DFT results

Task: estimate the DFT (r2SCAN) result for Y2NiPt (space group Amm2).
Answer: elastic constant (C44) 34.3 GPa, elastic constant (C55) 43.4 GPa and elastic constant (C66) 30.1 GPa

Q: What does DFT (r2SCAN) give for antiperovskite tetramanganese nitride?
A: The volume is 13 Å³ per atom.
Experiment gives it a volume of 11.57 Å³/atom (diffraction).

Task: estimate the DFT (r2SCAN) result for Fe6CrB2 (space group Immm).
Answer: nearest neighbours (B–B) 1.73 Å, nearest neighbours (Fe–B) 2.09 Å and nearest neighbours (Cr–Fe) 2.40 Å

Q: What does DFT (r2SCAN) give for ZnNiCaGe2 (space group I-4m2)?
A: The interband ε2 (0.5 eV) is 34, the interband ε2 (0.75 eV) is 27, the interband ε2 (1 eV) is 17, the interband ε2 (1.25 eV) is 11, the interband ε2 (1.5 eV) is 8.0 and the interband ε2 (2 eV) is 11.